According to DFT-r2SCAN, a C substitutional on B (C_{B}) in LaMn2BSi2 (space group #123) (1 in 4) (remark: doubtful: the cells may be in different spin or electronic states, so their differences needn't come from the stated change) has a substitution energy of 0.49 eV.

According to HSE12s, ScZrCoZn intermetallic (space group #216) has a bulk modulus of 109 GPa.

At the HSEsol level, the (110) surface of RuCo4Al5 intermetallic (space group #123) (8.1 Å film) shows a calculated band gap of 0.00 eV.

At the DFT-r2SCAN level, the (100) surface of calcium platinum germanide Ca2Pt2Ge (space group #43) (4.9 Å film) shows a surface energy of 1.18 J/m2.

According to DFT-PBEsol, Ti4Mn16Al3Ga (space group P-43m) has a volume of 11.9 Å³/atom.

At the HISS level, a Se substitutional on S (Se_{S}) in LaAsS (space group #62) (1 in 8) shows a calculated gap between filled and empty levels of 0.067 eV.

At the r2SCAN+SOC level, the (010) surface of Ta2MoN3 (space group Pmc21) (8.9 Å film) shows a density of states within about 0.2 eV of the Fermi level of 0.558 states/eV per atom.

According to DFT (LDA), a (10-10) film of Ca3IrAl3Si2 (about 12 Å thick (on the ordered crystal's own axes)) has a work function of 3.15 eV.

According to DFT-PBEsol, the (001) surface of calcium tin nitride Ca4Sn2N (space group #141) (7.2 Å film) has a surface energy of 0.67 J/m2.

At the GAM level, a Bi substitutional on Sb (Bi_{Sb}) in MnSb2O6 (space group #162) (8.33% Bi) shows a net spin moment of the cell of 30 μB and a largest spin moment on one atom of 4.620 μB.

According to HSE06+D3(BJ), a Sb substitutional on Se (Sb_{Se}) (site 8 of 10) in tantalum niobium molybdenum selenide Ta2Nb2MoSe10 (space group #8) (1 in 30) (remark: doubtful: the cells may differ in a second way, such as a distortion that only some of them made, so their differences needn't come from the stated change) has a density of states within about 0.4 eV of the Fermi level of 0.350 states/eV per atom.

At the DFT-HSE06 level, the (11-20) surface of cerium titanium oxide CeTi2O6 (space group #162) (10.1 Å film) shows a surface energy of 0.97 J/m2.

According to DFT-PBEsol, a Cl substitutional on O (Cl_{O}) (site 3 of 3) in lanthanum chromium oxide La2CrO6 (space group #15) (1 in 24) (remark: doubtful) has a calculated widest gap near the Fermi level of 1.802 eV. Experimentally, undoped La2CrO6 (C2/c) has a band gap of 2.39 eV (powder, diffuse reflectance absorption edge).

According to DFT-r2SCAN, an Al substitutional on Cd (Al_{Cd}) in CdZn3S3Se (space group #28) (1 in 4) (remark: doubtful) has a substitution energy of 0.63 eV.

At the DFT-r2SCAN level, Au substituting for Pd in CaPdPtGe2 (space group I-4m2) (1 in 5) shows a lattice constant a of 4.369 Å, a lattice constant c of 9.983 Å, a mean distance from the doped site to its 4 nearest neighbours of 2.556 Å and a change in volume per atom of 1.344 %.

At the DFT-PBEsol level, the (110) surface of magnesium ruthenium cobalt silicide MgRuCoSi (space group #216) (8.2 Å film) shows a work function of 4.22 eV.

According to rSCAN, the (11-20) surface of wurtzite AlAs (space group P63mc) (10.0 Å film) has an ionization energy of 5.77 eV. Experiment gives AlAs (F-43m) an ionisation energy of 6 eV.

According to HSE12, an Al substitutional on In (Al_{In}) in scandium indium hafnium nitride ScIn2Hf4N7 (space group #12) (1 in 4) has a density of states within about 0.4 eV of the Fermi level of 0.114 states/eV per atom.

At the r2SCAN+rVV10 level, the (010) surface of lanthanum nickel silicide La3NiSi3 (space group #44) (6.5 Å film) shows a work function of 3.70 eV.

At the DFT-r2SCAN level, a F substitutional on O (F_{O}) in iron oxide Fe2O3 (space group #167) (4.17% F) (remark: doubtful: the cells may be in different spin or electronic states, so their differences needn't come from the stated change) shows a net spin moment of the cell of 79 μB.

At the DFT-PBEsol level, the (101) surface of RuCo4Si5 (space group P4/mmm) (11.1 Å film) shows a calculated band gap of 0.00 eV.

According to DFT-r2SCAN, the rubidium potassium lead iodide RbKPb2I6 (space group #146) has a calculated widest gap near the Fermi level of 2.340 eV and a calculated gap between filled and empty levels of 2.340 eV.

According to DFT-r2SCAN, Ca2ZnGa7 intermetallic (space group #115) has a density of states within about 0.4 eV of the Fermi level of 0.213 states/eV per atom.

At the DFT (LDA) level, the (110) surface of cesium rubidium iron fluoride Cs2RbFeF6 (space group #225) (6.5 Å film) shows a largest spin moment on one atom of 4.266 μB.

According to DFT-PBEsol, P substituting for C (site 1 of 4) in Hf7TiC8 (space group P4/mmm) (1 in 16) has a density of states within about 0.4 eV of the Fermi level of 0.164 states/eV per atom.

According to PBEsol+DMFT, the (110) surface of MnRuCoSn (space group F-43m) (4.3 Å film) has a largest lasting moment of a d shell in the paramagnet of 3.413 μB and a largest instantaneous moment of a d shell of 3.613 μB.

According to DD-PBE0, a Cl substitutional on O (Cl_{O}) (site 2 of 3) in NaLi2AsO4 (space group #31) (1 in 16) (remark: doubtful) has a calculated widest gap near the Fermi level of 3.803 eV.

At the N12 level, CoPdNi2 intermetallic (space group #187) shows a density of states within about 0.4 eV of the Fermi level of 1.334 states/eV per atom, a spin polarisation near the Fermi level of -67.15 % and a largest spin moment on one atom of 1.725 μB.

At the PET-OMat-S (machine-learned potential) level, an Ir substitutional on Co (Ir_{Co}) in indium cobalt antimonide InCoSb (space group #216) (1 in 8) shows a substitution energy of -0.46 eV.

According to optB88-vdW, a nanosheet of HfZr2STe5 (space group #8) (2 layers) (remark: doubtful) has a work function of 5.06 eV.

According to DFT-r2SCAN, a neutral Ag interstitial in Y4AuAg3 (space group P4/mmm) (32-atom cell, from the pure elements) (remark: doubtful) has a defect formation energy of 1.61 eV.

At the DFT-PBEsol level, a neutral Au vacancy (4-fold site) in CaAu2GaAl (space group P4/nmm) (30-atom cell) shows a density of states within about 0.4 eV of the Fermi level of 0.441 states/eV per atom.